DFT results

When CuSbS2 (Pnma) is measured, the smallest direct gap is 1.6 eV (300 K, optical absorption) and the optical gap is 1.4 eV (taken as an indirect edge, at an unstated temperature, by diffuse reflectance, on a powder). When chalcostibite copper antimony disulphide is calculated with hybrid DFT (HSE06), the computed min. direct gap is 1.67 eV and the computed electronic band gap Eg with SOC included is 1.62 eV.

When BaSr8CaSi4Se8 (Pmn2_1) is calculated with hybrid DFT (HSE06), the computed min. direct gap is 1.67 eV and the computed electronic band gap Eg with SOC included is 1.62 eV.